First-principles data

compound; space group; system; theory; remark; result; observed
Al₂CaGe₂; P3̄m1; -; r2SCAN; -; "density 3.69 g/cm^3; E_compound − E_competing phases -118 meV/atom; energy of cohesion 3.89 eV/atom; DOS at the Fermi level 0.05 per eV per atom"; -
CSY₂; R3̄m; -; HSE06; -; calculated E_g 0.43 eV; -
orthorhombic LaO₃Sc; Pnma; -; r2SCANh; -; magnetic moment 0.00 μB/atom; -
HfLa₃Sb₅; P6₃/mcm; -; r2SCAN; -; magnetic moment 0.00 μB/atom; -
Nb3N2; Immm; -; r2SCAN; -; ΔH_f -1.08 eV/atom; -
Ca₃CoN₃; P6₃/m; -; r2SCAN; the magnetic order is undecided; "site magnetic moment (max.) 2.22 μB; saturation magnetisation μ_0M_s 0.00 T"; -
Ga₅La₃O₁₄Si; P3; -; HSE06; -; "calculated direct band gap 5.56 eV; calculated band gap in the presence of spin-orbit coupling 5.54 eV; density 5.72 g/cm^3; E_compound − E_competing phases 1 meV/atom"; Ga5La3O14Si (langasite, P321): density 5.739 g/cm³ (single crystal)
AlCuTe₂; I4̄2d; -; r2SCAN; -; "e-ph coupling parameter for 0.05 doped holes per atom using the r²SCAN functional 0.149; logarithmic average frequency of the Eliashberg function α²F(ω) from r2SCAN with 0.05 doped holes per atom 10.9 meV; r2SCAN superconducting transition temperature from anisotropic theory with 0.05 holes per atom 0.0 K; r2SCAN T_c for p-type doping of 0.05 holes per atom 0.0 K"; -
Hf₂Pd; I4/mmm; -; r2SCAN+rVV10; -; "ħω_p,a 4.90 eV; plasma energy along the b direction 4.90 eV; plasma energy along the c direction 4.66 eV; maximum directional plasma frequency ω_p,max 4.90 eV"; -
NdAl3(BO3)4; R32; -; r2SCAN; -; "lattice thermal conductivity κ_a at 300 K from r2SCAN BTE calculations 10.12 W/m·K; κ_L along b at 300 K (r2SCAN, phonon BTE) 10.12 W/m·K; c-axis lattice thermal conductivity at 300 K from the Boltzmann transport equation with r2SCAN 9.33 W/m·K; phonon mean free path at 50% cumulative lattice thermal conductivity at 300 K (BTE, r2SCAN) 22.9 nm; isotropic average of the lattice thermal conductivity tensor at 300 K without isotopic disorder (phonon Boltzmann equation, r2SCAN meta-GGA) 10.02 W/m·K; fractional four-phonon contribution to the inverse lifetime of heat-carrying phonons at 300 K from Boltzmann transport theory at the r2SCAN level 8.5 %"; -
Mg2ScSbO6; R3; -; r2SCAN; -; ΔH_f -2.75 eV/atom; -
Cd₃Sr₄Tl; I4/mmm; -; r2SCAN; -; "current spin polarisation (positive for majority spin) 0.00 %; lowest intraband plasma frequency over all polarization directions 3.94 eV; maximum directional plasma frequency ω_p,max 3.97 eV; product of bulk resistivity and electron mean free path 20.0 10⁻¹⁶ Ω m²; ρλ along the best axis 19.3 10⁻¹⁶ Ω m²; resistivity times electron mean free path along the axis where the product is largest 21.7 10⁻¹⁶ Ω m²"; -
HoPdAl; Pnma; -; r2SCAN; -; "current spin polarisation (positive for majority spin) 0.00 %; lowest intraband plasma frequency over all polarization directions 2.86 eV; maximum directional plasma frequency ω_p,max 4.14 eV; product of bulk resistivity and electron mean free path 19.7 10⁻¹⁶ Ω m²; ρλ along the best axis 15.9 10⁻¹⁶ Ω m²; resistivity times electron mean free path along the axis where the product is largest 26.7 10⁻¹⁶ Ω m²"; -
AlCV₂ MAX phase; P6₃/mmc; -; r2SCAN, quasi-harmonic to first order; -; "r2SCAN-calculated average linear thermal expansivity at T = 300 K 6.9 10⁻⁶/K; mean linear CTE (300–1000 K, r2SCAN) 8.4 10⁻⁶/K; thermodynamic Gruneisen parameter γ_th at T = 300 K from the r2SCAN meta-GGA 1.39; constant-volume thermal pressure coefficient at 300 K from the r2SCAN functional 3.75 MPa/K"; linear thermal expansion coefficient 9.4 10⁻⁶/K (211 MAX phase, polycrystal, dilatometry)
PaSc2Fe; Cmcm; (001) surface, no spin; r2SCAN; -; surface energy per unit area 1.33 J m-2; -
C₃Mo₂Nb₂; C2/m; -; r2SCAN; -; ΔH_f -0.40 eV/atom; -
4H-SZn; P6₃mc; -; HSE06; -; calculated E_g 3.32 eV; band gap 3.85 eV (4H)
AuPSi; R3m; -; r2SCAN+rVV10; -; "density 7.07 g/cm^3; E_compound − E_competing phases -92 meV/atom; energy of cohesion 4.27 eV/atom"; -
HfTaN; P4/nmm; (210) surface; PBEsol; -; E_vac − E_F 3.52 eV; -
AsMgPSn; I2₁2₁2₁; -; r2SCANh; -; "calculated direct band gap 1.86 eV; calculated band gap in the presence of spin-orbit coupling 1.82 eV; density 3.96 g/cm^3; E_compound − E_competing phases 4 meV/atom"; -
GaAl4Sb5; I-4; -; TASK; -; calculated difference between the minimum direct gap and the fundamental gap with the TASK functional 0.48 eV; -
GeIn₂N₄Zn; I4̄2m; -; AMSET without the carriers' screening of phonons (r2SCAN's bands fitted to HSE06's, with spin-orbit coupling); -; "AMSET-calculated electron mobility μ_e at 900 K 127 cm² V⁻¹ s⁻¹; (S²σ)_max (n-type, T = 900 K, AMSET) 5.9 μW/(cm K²); AMSET-predicted Seebeck coefficient α at 900 K for 10¹⁹ cm⁻³ electron doping -190 μV/K; peak dimensionless figure of merit for electron carriers at 900 K with an assumed phonon thermal conductivity κ_ph 0.39; AMSET electron mobility along the second-best axis at 900 K 127 cm² V⁻¹ s⁻¹; 1/τ_POP (electrons, pure crystal, 900 K) 81.0 per ps"; -
Pt₃Si₄; C2/m; -; r2SCAN; -; "width of the photon-energy range with indefinite permittivity 0.00 eV; CIELAB chroma 9; L* value 73; color coordinate a* 4; CIE b* 8; minimum plasma frequency over polarization directions 5.01 eV"; -
tetragonal BaMoO₄; -; -; HSE06; -; mean atomic volume 16.9 A^3/atom; volume 16.67 Å³/atom (298 K, diffraction)